Simulation summary

We ran GW (G0W0@PBE) on stishovite (SiO2) in P42/mnm and found that its calculated bandgap is 7.86 eV. Measurements on SiO2 (P42/mnm) find an optical gap of 8.75 eV (single crystal, 290 K, optical absorption threshold).

We ran DFT-PBEsol on Rh3Si2 in P-3m1, No. 164 (+3% equibiaxial strain in (10-10), other strain components zero) and found that its average distance from each atom to its closest neighbor is 2.413 Å, its shortest bond length from Rh to its first coordination sphere is 2.385 Å and its longest Rh bond length in the first coordination shell is 2.964 Å.

We ran PET-OMAD-S+D3(BJ) (machine-learned potential) on KSnP in P63mc, No. 186 (in the KSnAs lattice) and found that its bulk modulus is 25 GPa.

When MnS in R-3m, No. 166 (+0.8% biaxial strain parallel to (0001)) is calculated with DFT-PBE, the maximum spin magnetic moment on a single atom is 4.091 Bohr magnetons. As measured, unstrained MnS (Fm-3m) has an ordered moment of 4.54 μB (powder, for Mn, 4.2 K, neutron diffraction).

We ran hybrid DFT (HSE06) on Ba2SrP2O8 in R-3m and found that its calculated minimum direct band gap is 7.360 eV.

We ran TPSS on HfSi7C8 in Pm, No. 6 (remark: doubtful) and found that its orientationally averaged effective hole mass (harmonic average) is 1.389 m_e.

We ran DFT-PBEsol on YSc4GaN6 in Cm, No. 8 (+0.5% biaxial strain parallel to (100)) and found that its orientationally averaged effective hole mass (harmonic average) is 0.379 m_e, its strain energy per atom is 0.702 meV/atom and its average in-plane normal stress (+ tensile, − compressive) is 2.137 GPa.

When 3C-SiC is calculated with GW (G0W0@PBE), the calculated bandgap is 2.22 eV. In experiments on SiC (F-43m), the band gap is 2.2 eV (3C, bulk).